With r2SCAN, we obtain for CaY2O4 [Cmcm, #63] an atomic volume of 14 Å³ per atom.

Calculations on BiPdTe [P213] with r2SCAN+rVV10 yield an atomic volume of 25 Å³ per atom.

Calculations on Ag3RhF6 [C2/m, #12] with r2SCAN yield an atomic volume of 14 Å³ per atom.

Calculations on Mg2V3O8 [P6_3mc, #186] with r2SCAN+U yield an atomic volume of 11 Å³ per atom.

Calculations on Pt2Al3 [P-3m1, #164] with r2SCAN yield an atomic volume of 16 Å³ per atom.

With r2SCAN+U, we obtain for MgFeGaO4 [Imma, #74] an atomic volume of 11 Å³ per atom.

Calculations on Chevrel-phase Mo3Se4 with r2SCAN yield an atomic volume of 22 Å³ per atom. When Mo3Se4 (R-3) is measured, the volume is 21.06 Å³/atom (diffraction).

With r2SCAN+rVV10, we obtain for CaLaCuSe3 [Cmcm, #63] an atomic volume of 25 Å³ per atom.

With r2SCAN, we obtain for K2BaMo2O8 [R-3m, #166] an atomic volume of 17 Å³ per atom.

With r2SCAN, we obtain for trigonal lutetium(III) hydride an atomic volume of 9 Å³ per atom.

Calculations on Ba3LaInS6 [R-3c, #167] with r2SCAN+rVV10 yield an atomic volume of 27 Å³ per atom.

Calculations on MgHfO3 [R3c] with r2SCAN yield an atomic volume of 11 Å³ per atom.

Calculations on SrZn2Ti2O7 [Imm2, #44] with r2SCAN yield an atomic volume of 12 Å³ per atom.

Calculations on perovskite cerium scandate with r2SCAN+U yield an atomic volume of 13 Å³ per atom.

Calculations on 8H-zinc monosulfide [P6_3mc, #186] with r2SCAN yield an atomic volume of 20 Å³ per atom. When it is measured, the volume is 19.71 Å³/atom (8-layer polytype, diffraction).

Calculations on cubic triberyllium dinitride with r2SCAN yield an atomic volume of 7 Å³ per atom. In experiments on it, the volume is 6.75 Å³/atom (diffraction).

Calculations on Cu4NiSi2S7 [P1, #1] with r2SCAN yield an atomic volume of 17 Å³ per atom. As measured, Cu4NiSi2S7 (C2) has a volume of 17.69 Å³/atom (diffraction).

With r2SCAN, we obtain for Ba4Ir6O19 [I23, #197] an atomic volume of 14 Å³ per atom.

Calculations on KCr3S5 [C2/m, #12] with r2SCAN yield an atomic volume of 19 Å³ per atom.

With r2SCAN+rVV10, we obtain for Ag2InGaTe2Se2 [C2, #5] an atomic volume of 29 Å³ per atom.

Calculations on Ti3O5F [P-1, #2] with r2SCAN+U yield an atomic volume of 11 Å³ per atom.

Calculations on CuMnInTe3 [Cm, #8] with r2SCAN+rVV10 yield an atomic volume of 30 Å³ per atom.

With r2SCAN+U, we obtain for MnHfF6 [R-3, #148] an atomic volume of 16 Å³ per atom.

Calculations on cadmium diphosphide [I4_122, #98] with r2SCAN yield an atomic volume of 22 Å³ per atom. Experimentally, CdP2 (Pna21) has a volume of 23.07 Å³/atom (diffraction).

With r2SCAN, we obtain for rock-salt LuS [Fm-3m] an atomic volume of 19 Å³ per atom. Experimentally, LuS (Fm-3m) has a volume of 19.21 Å³/atom (diffraction).

With r2SCAN, we obtain for 4H-barium rhodate [P6_3/mmc, #194] an atomic volume of 14 Å³ per atom. In experiments on it, the volume is 13.78 Å³/atom (diffraction).

With r2SCAN+rVV10, we obtain for magnesium telluride [P4_2/mnm, #136] an atomic volume of 35 Å³ per atom. Experimentally, MgTe (P63mc) has a volume of 33.00 Å³/atom (diffraction).

With r2SCAN+rVV10, we obtain for Ba3Se4I2 [C2/c, #15] an atomic volume of 36 Å³ per atom.

With r2SCAN, we obtain for La2CuP2O [C2/m, #12] an atomic volume of 20 Å³ per atom.

Calculations on SbP2O6F [C2/c] with r2SCAN+rVV10 yield an atomic volume of 15 Å³ per atom.

Calculations on MgGa2Se2S2 [R-3m, #166] with r2SCAN+rVV10 yield an atomic volume of 22 Å³ per atom.

Calculations on La2CoCrO6 [R-3, #148] with r2SCAN+U yield an atomic volume of 11 Å³ per atom.